Computed values

erniggliite (Tl2As2SnS6), uniaxial [0001] strain of +0.5% by HSE06@PBE -> theoretical smallest direct gap 1.773 eV [experimental value: unstrained Tl2As2SnS6 (P-3): band gap 1.68 eV (powder, diffuse reflectance)]
InAl2P2As (space group Imm2, No. 44) by HSE06@PBE -> theoretical energy gap 1.87 eV
wurtzite copper iodide by DFT (LDA) -> theoretical smallest direct gap 1.619 eV [experimental value: CuI (sphalerite, F-43m): band gap 3.06 eV (298 K)]
FeNi2 (space group Fd-3m, No. 227) by MACE-MPA-0 (machine-learned potential) -> formation enthalpy 0.11 eV per atom
SiO2 (silicon dioxide) (space group Ima2, No. 46) by PBE+D3 (remark: doubtful: it relaxed to a cell whose proportions differ from the given one's by over 8%) -> theoretical energy gap 6.00 eV [experimental value: SiO2 (amorphous, fused silica): band gap 9.0 eV (298 K)]
Al3PSb2 (space group Imm2, No. 44) by r2SCAN+D3(BJ) -> Hill-averaged shear modulus G_H 38.00 GPa, Young's modulus (Voigt–Reuss–Hill average) 95.90 GPa, ν_VRH 0.262, empirical Vickers hardness estimate 5.737 GPa, longitudinal acoustic velocity (polycrystalline average) 5.559 km/s
GeSi2O6 (space group C2, No. 5), uniaxial [001] strain of -1.2% by DFT (PBEsol) -> unit cell dimension a 8.694 Å, b 4.929 Å, c-axis length 5.439 Å, calculated density 3.203 g/cc, ⟨d_NN⟩ 1.638 Å, shortest Si–neighbor distance in the first coordination shell 1.622 Å
VPt2Si2Ge (space group Fmmm) by DFT (PBE) -> net spin moment 0.00 μ_B/atom
ordered Ta1.5Nb0.5O5 (space group Pm, No. 6), (001) in-plane biaxial strain of +1% by PBE+rVV10L -> theoretical energy gap 2.14 eV
HfPtS4, two-dimensional crystal, biaxial strain ε_∥ = +1% by DFT (PBEsol) -> electron affinity 5.22 eV
wurtzite zinc sulphide, uniaxial [1-100] strain of -3% by DFT (PBE) -> ε(0) 9.1 [experimental value: unstrained ZnS (sphalerite, F-43m): static permittivity 8.3 (mineral)]
zinc-blende aluminum nitride, (111) in-plane biaxial strain of +2% by hybrid DFT (HSE06) -> theoretical energy gap 4.40 eV [experimental value: unstrained AlN (zincblende, F-43m): band gap 5.34 eV]